First-principles data

With DFT-PBE, we obtain for tetragonal Al$_{5}$As$_{2}$Sb$_{3}$(100) surface (I$\bar{4}$m2, #119) (film thickness 8.5 Å) a calculated band gap of 0.70 eV. Calculations on Cu2TeSe (P-6m2) with DFT (LDA) yield a calculated band gap of 0.00 eV. With DFT (r2SCAN), we obtain for monoclinic NbTa$_{7}$C$_{2}$N$_{2}$ (Pm, #6) a calculated band gap of 0.00 eV. With HSE06@PBE, we obtain for orthorhombic GaAl$_{2}$As$_{3}$(010) surface (Imm2, #44) (film thickness 6.1 Å) a calculated band gap of 0.98 eV. Calculations on ordered GaTe$_{0.125}$S$_{0.125}$Se$_{0.75}$ (Cm) with DFT (LDA) yield a calculated band gap of 0.65 eV. Calculations on trigonal TaSi$_{3}$C$_{4}$(11$\bar{2}$0) surface (P3m1, #156) (film thickness 7.8 Å) with DFT-PBE yield a calculated band gap of 0.00 eV. With DFT (LDA), we obtain for triclinic Al$_{2}$Fe$_{3}$Si$_{3}$ (P$\bar{1}$, #2) a calculated band gap of 0.20 eV. In the lab, it shows a band gap of 0.18 eV (polycrystal, Arrhenius plot of resistivity). Calculations on monoclinic PbGeF$_{4}$ (P2$_{1}$, #4) with PBE0 yield a calculated band gap of 5.68 eV.